Calculated properties

| compound | space group | system | functional | remark | result | expt. |
|---|---|---|---|---|---|---|
| Fe3Pt2 | P4/mmm | spins ferromagnetic | GGA-PBE | - | calculated energy gap 0.00 eV | - |
| delta-molybdenum mononitride | P6$_3$mc, hexagonal | +1% biaxial strain in the (0001) plane | PET-OMAD-S (machine-learned potential) | - | volume per atom 9.9 Å3/atom | unstrained MoN (P63mc): volume 10.01 Å³/atom (diffraction) |
| AuInSn | Amm2, orthorhombic | - | LDA | - | average DOS within approximately ±0.4 eV of the Fermi level 0.391 states/eV per atom | - |
| In$_2$GaP$_2$As | Imm2, orthorhombic | - | PBE+D3(BJ) | - | volume per atom 24.8 Å3/atom | - |
| WMoO$_6$ | P2$_1$, monoclinic | +3% uniaxial strain along [100], other dimensions held | GGA-PBE | doubtful | CBM effective mass 0.38 mₑ | - |
| fct iron platinum | - | at 10 GPa | GGA-PBEsol | - | lattice parameter along the a axis 2.650 Å; unit-cell parameter c 3.667 Å; theoretical density 16.18 g/cm^3; avg. NN distance r$_{NN}$ 2.622 Å; average Pt-site bond length (12 nearest neighbors) 2.631 Å | FePt (P4/mmm) at ambient pressure: a = 2.724, c = 3.72 Å (X-ray diffraction); FePt (tetraferroplatinum, tetragonal, P4/mmm) at ambient pressure: density 15.16 g/cm³ |
| K$_2$PdAgF$_6$ | Fm$\bar{3}$m, cubic | - | GGA-PBEsol | - | average DOS within approximately ±0.2 eV of the Fermi level 0.365 states/eV per atom | - |
| BiIn2GaO6 | R3 | - | SevenNet-l3i5 (machine-learned potential) | - | volume per atom 13.3 Å3/atom | - |
| TaNbRu$_2$ | P4/mmm, tetragonal | - | GGA-PBE | - | average DOS within approximately ±0.2 eV of the Fermi level 0.881 states/eV per atom; Fermi velocity averaged over the Fermi surface 3.970 10⁵ m/s; G$_H$ 83.66 GPa; Young's modulus (Voigt–Reuss–Hill average) 224.4 GPa; single-crystal elastic constant C11 395.9 GPa; single-crystal elastic constant C12 141.7 GPa | - |
| Ga$_2$SeTe$_2$ | - | atomically thin sheet | PET-OMat-S (machine-learned potential) | - | E$_f$ -0.23 eV/atom | - |
| PbSi$_2$C$_3$ | Imm2, orthorhombic | +2.4% uniaxial strain along [010], other dimensions held | GGA-PBE | without LO-TO splitting | highest phonon wavenumber at q = 0 (without LO–TO splitting) 772 cm-1 | - |
| CuIn | P4/mmm, tetragonal | started as Cmmm | PET-OMAD-S (machine-learned potential) | - | energy relative to the P4/mmm phase 0.00 meV/atom | - |
| Hg$_2$BiI | R3m, rhombohedral | - | GGA-PBE | - | E$_f$ -0.10 eV/atom | - |
| NaAuO | Cmme, orthorhombic | - | GGA-PBEsol | - | CBM effective mass 0.88 mₑ | - |
| TaVGe$_2$Si$_2$ | Cm, monoclinic | - | WC | doubtful: it includes the strain energy of another functional's geometry | E$_f$ -0.32 eV/atom | - |
| Hf$_3$S$_5$Se | P3m1, trigonal | - | HSE | - | calculated energy gap 1.15 eV | Hf3S5Se (alloy, P-3m1): band gap 1.73 eV (300 K, optical absorption edge) |
| wurtzite aluminum monophosphide | P6$_3$mc, hexagonal | - | WC | - | calculated E$_g$^dir 2.319 eV | AlP (F-43m): smallest direct gap 3.6 eV (298 K, at zone centre) |
| Mn$_2$Ge$_2$Se$_2$TeS | Pm, monoclinic | - | r²SCAN | not the ground state; doubtful | average DOS within approximately ±0.2 eV of the Fermi level 0.039 states/eV per atom; spin polarization ratio near the Fermi energy 34.13 % | - |
| YNdO$_3$ | P3m1, trigonal | on the lattice of LaNdO3 | GGA-PBE | - | avg. NN distance r$_{NN}$ 2.349 Å; average Y-site bond length (7 nearest neighbors) 2.512 Å | - |
| CaMgF4 | Cmc21 | - | PBE+D3 | - | E$_f$ -3.85 eV/atom | - |
| ZrTi$_3$O$_8$ | P1, triclinic | +1% biaxial strain in the (001) plane | GGA-PBE | - | distance from oxygen to the furthest atom in its first coordination sphere 2.181 Å; lattice strain Δd/d$_0$ of the (001) planes -0.988 % | - |
| M'-yttrium orthotantalate | - | -1% biaxial strain in the (010) plane | PET-OMat-S (machine-learned potential) | - | strain energy E$_s$ 2.650 meV/atom; avg. in-plane stress (+ = tension) -3.401 GPa | - |
| Zr$_3$W$_3$Al$_2$C$_4$ | P$\bar{3}$m1, trigonal | - | PET-OMat-S (machine-learned potential) | without LO-TO splitting | highest phonon wavenumber at q = 0 (without LO–TO splitting) 663 cm-1 | - |
| ScN (scandium(III) nitride) | Fm$\bar{3}$m, cubic | on the lattice of InN | GGA-PBE | - | Poisson's ratio (Voigt–Reuss–Hill average) 0.153; longitudinal sound speed in the polycrystalline material 8.219 km/s; transverse elastic wave velocity in the polycrystal 5.261 km/s; Debye characteristic temperature from elastic data 731.0 K | unstrained ScN (Fm-3m): Debye temperature 721 K |